First-principles data

ordered Mg0.5Zn0.5S in P3m1, trigonal by r²SCAN => V/N 21.1 A^3/atom
CaSe3 in Aea2, orthorhombic by MACE-MPA-0 (machine-learned potential) => V/N 27.2 A^3/atom
Cd2Mg4S5O in Cm, monoclinic by GGA-PBEsol (remark: doubtful) => static dielectric constant 9.8
GaAlTe2 in Pnma by PET-OMat-S (machine-learned potential) => G_VRH 13.18 GPa, modulus of elasticity (Hill average) 31.26 GPa, Poisson's ratio from the Hill-averaged bulk and shear moduli 0.186, longitudinal wave speed cL in a polycrystal 2.691 km/s, aggregate shear-wave velocity VS 1.671 km/s, θD from the mean sound velocity 174.7 K
ordered Ge0.5SiSn0.5PbC2 in P1, triclinic by HSE (remark: without LO-TO splitting) => top zone-centre optical mode 747 1/cm
BeCd4S4Se in R3m, rhombohedral by r²SCAN => lowest optical phonon frequency at Γ (imaginary shown as negative) 24.82 1/cm
Mg3Zr2Ru in P4/mmm, tetragonal by HSE12+SOC => calculated energy band gap 0.00 eV
HfMo3Ga2C2 in P3m1, trigonal by r2SCAN+SOC => V/N 13.9 A^3/atom
AgIn2 in Fm-3m, cubic, at the lattice parameters of CuIn2 by r²SCAN => electronic DOS in a window of about ±0.2 eV centered on the Fermi energy 0.300 states/eV per atom, mean carrier speed at the Fermi energy 13.69 10⁵ m/s
ScAgS2 in R-3m, rhombohedral by r²SCAN (remark: without LO-TO splitting) => top zone-centre optical mode 389 1/cm
Ta2InC in R3m, rhombohedral by GGA-PBEsol => V/N 15.2 A^3/atom
L12 Fe3Pt in Pm-3m, cubic, +3% biaxial (111) strain at constant perpendicular cell length by DFT-LDA => net magnetization 1.17 Bohr magnetons per atom; vs measured: unstrained Fe0.75Pt0.25 (Pm-3m): saturation moment per atom = 2.15 μB